Simulation summary

FeRh2Al8 (Immm) | r2SCAN (remark: not the ground state) | V/N 15 Å³/atom
InZnMg3Ca2 (P-1, No. 2) | PBEsol | V/N 25 Å³/atom
Ni3Co4Al (P4/mmm) | PBEsol | V/N 11 Å³/atom
Cu2Cr2SbS6 (C2/m, No. 12) | PBEsol | V/N 21 Å³/atom
Pd3Ni3Co2 (P2/m, No. 10) | EAM (force field) | V/N 13 Å³/atom
Hf4AlC2Te (P-6m2) | PBEsol | V/N 17 Å³/atom
Pt3Ge (I4/mcm, No. 140) | HSE06 | V/N 15 Å³/atom
GaNi6Mn (P4/mmm, No. 123) | PBEsol | V/N 11 Å³/atom
Pb4Li4YGdCa2 (C2/m, No. 12) | PBEsol | V/N 24 Å³/atom
L12 Fe3Ga (Pm-3m) | PBEsol | V/N 12 Å³/atom; vs measured: volume 12.67 Å³/atom (diffraction)
In2Ni6N (Fm-3m, No. 225) | r2SCAN | V/N 12 Å³/atom
Al2GaIn7P6As4 (C2, No. 5) | r2SCAN | V/N 25 Å³/atom
NbW3Ni4Ge4 (Pm) | r2SCAN | V/N 14 Å³/atom
AgAuPd (C2, No. 5) | PBEsol | V/N 16 Å³/atom
La2Au4Ag3 (Fmmm) | r2SCAN | V/N 22 Å³/atom
Os2NpSi2 (I4/mmm, No. 139) | PBEsol | V/N 16 Å³/atom